Experiment gives TiPo (P63/mmc) a volume of 22.66 Å³/atom (diffraction). We ran LDA on TiPo [P6_3/mmc, No. 194] and found that its volume is 22.4 Å^3/atom.

We ran r2SCAN+D3(BJ) on LaAt3 [Cmcm] and found that its volume is 42.7 Å^3/atom.

We ran r²SCAN on Ir4BiAs3S4 [R3] and found that its volume is 17.3 Å^3/atom.

We ran r²SCAN on intermetallic Zr5Ta3Rh [Imm2, No. 44] and found that its volume is 19.9 Å^3/atom.

We ran r²SCAN on intermetallic IrRhZnSn [F-43m, No. 216] and found that its volume is 15.1 Å^3/atom.

We ran PBEsol on YSeS [P1, No. 1] and found that its volume is 23.9 Å^3/atom.

We ran r²SCAN on Hf2NiZnN [P4/nmm] and found that its volume is 13.8 Å^3/atom.

When BaAu2GaSi (barium gold gallium silicide) [P4/nmm, No. 129] is calculated with PBEsol, the volume is 21.3 Å^3/atom.

We ran LDA on In2SbBi [I-42d, No. 122] and found that its volume is 35.5 Å^3/atom.

Experiment gives Cr3Ir (Pm-3n) a volume of 12.85 Å³/atom (diffraction). When intermetallic Cr3Ir [Immm, No. 71] is calculated with MACE-MPA-0 (machine-learned potential), the volume is 12.5 Å^3/atom.

When Cu2NbVO6 [R3] is calculated with HSE06, the volume is 10.9 Å^3/atom.

When LiNbSe3 [R-3] is calculated with MACE-MPA-0 (machine-learned potential), the volume is 22.6 Å^3/atom.

We ran PBEsol on Ir3Cu2 [R-3m] and found that its volume is 13.2 Å^3/atom.

When ScGa3Al2P6 (scandium gallium aluminum phosphide) [C222, No. 21] is calculated with PET-OMAD-S (machine-learned potential), the volume is 21.2 Å^3/atom.

We ran r2SCAN+SOC on BaRh2Zn [R3m] and found that its volume is 23.2 Å^3/atom.

We ran MACE-MPA-0+D3(BJ) (machine-learned potential) on Mg2Zn3S4Se [Imm2] and found that its volume is 21.3 Å^3/atom.

When Tl2ZnF4 [I4/mmm] is calculated with PET-MAD-S 1.6 (machine-learned potential), the volume is 16.7 Å^3/atom.

When Ba4SeSTe2 [Pmm2, No. 25] is calculated with PET-OMAD-S (machine-learned potential), the volume is 37.7 Å^3/atom.

We ran r²SCAN on Rb2OsF6 (rubidium osmium fluoride) [Fm-3m, No. 225] and found that its volume is 17.7 Å^3/atom.

We ran MACE-MPA-0 (machine-learned potential) on RbKBa4Bi2O10 [C2/m, No. 12] and found that its volume is 20.0 Å^3/atom.

We ran MS2 on Sb4SiSe7S [R3m, No. 160] and found that its volume is 28.3 Å^3/atom.

When intermetallic SrAl [P6_3/mmc, No. 194] is calculated with r²SCAN, the volume is 37.2 Å^3/atom.

When GaAl3AsP2Bi [Cm] is calculated with GFN1-xTB (tight binding), the volume is 25.1 Å^3/atom.

Experimentally, HfGeTe (P4/nmm) has a volume of 21.22 Å³/atom (diffraction). We ran PBEsol on HfGeTe [P4/nmm] and found that its volume is 20.7 Å^3/atom.

Measurements on AgAlS2 (I-42d) find a volume of 20.80 Å³/atom (diffraction). When chalcopyrite silver thioaluminate is calculated with HSE06, the volume is 21.3 Å^3/atom.

When Ti2MnSe6 (titanium manganese selenide) [C2/m, No. 12] is calculated with rVV10, the volume is 22.1 Å^3/atom.

When TaSn2S3Te3 [Cm, No. 8] is calculated with rev-vdW-DF2, the volume is 27.2 Å^3/atom.

When Rb2K4AsBi [Amm2] is calculated with MACE-MPA-0+D3(BJ) (machine-learned potential), the volume is 41.6 Å^3/atom.

When BaSrMgHgN [Pmmm] is calculated with BEEF-vdW, the volume is 27.3 Å^3/atom.

When intermetallic Ti3Fe2Pd [P4/mmm, No. 123] is calculated with PBEsol, the volume is 13.4 Å^3/atom.

When ScCuSeS [Cm, No. 8] is calculated with PBEsol, the volume is 18.7 Å^3/atom.

We ran PET-OMat-S (machine-learned potential) on CrP2 [C2/m] and found that its volume is 12.6 Å^3/atom.